LiCNi3 (space group Pm-3m)
functional: AM05
average DOS within approximately ±0.2 eV of the Fermi level: 0.998 states/eV per atom
maximum atom-resolved spin moment: 0.000 μ_B

wurtzite AlN, +1.2% [0001]/[11-20] shear strain
functional: DFT-LDA
electron effective mass: 0.32 mₑ

OsNi2Sn7 (space group No. 42)
functional: DFT (PBE)
volume per atom: 21.0 Å^3/atom

ordered AlAs0.75P0.25 (space group No. 215)
functional: MACE-MPA-0 (machine-learned potential)
remark: without LO-TO splitting
top zone-centre optical mode: 369 cm-1

Fe3Pt2Ni (space group No. 123), keeping the Fe3Co2Ni lattice
functional: WC
average DOS within approximately ±0.2 eV of the Fermi level: 1.261 states/eV per atom
spin polarization near the Fermi level: -33.25 %
maximum atom-resolved spin moment: 2.587 μ_B

TiVO3 (space group R-3)
functional: DFT (PBE)
maximum atom-resolved spin moment: 1.568 μ_B

Ba3C (space group No. 193), -1% (0001) biaxial strain
functional: RPBE
volume per atom: 44.7 Å^3/atom

GePSe3 (space group No. 12), keeping the SnPSe3 lattice
functional: WC
electron effective mass: 0.22 mₑ

MnCoPdNi (space group Pmmm), -0.5% biaxial strain in the (001) plane
functional: DFT (PBEsol)
average DOS within approximately ±0.2 eV of the Fermi level: 1.283 states/eV per atom
spin polarization near the Fermi level: -5.73 %
maximum atom-resolved spin moment: 3.095 μ_B
total energy per atom referenced to zero strain: 0.561 meV/atom
mean in-plane stress σ_∥ (positive = tensile): -1.153 GPa

HfPtS4 (space group No. 10), +2% (100) biaxial strain
functional: vdW-DF-C09
remark: without LO-TO splitting
top zone-centre optical mode: 343 cm-1

Co3Pt3Fe2 (space group No. 160)
functional: r2SCAN meta-GGA
remark: doubtful: it includes the strain energy of another functional's geometry
ΔH_f: -0.05 eV atom⁻¹

NiFe (space group No. 166)
functional: DFT (PBEsol)
Fermi velocity averaged over the Fermi surface: 2.933 10⁵ m/s
spin polarization near the Fermi level: -40.13 %
maximum atom-resolved spin moment: 2.429 μ_B
experiment: NiFe (alloy, Fm-3m): ordered moment 2.6 μB (for Fe, neutron diffuse scattering)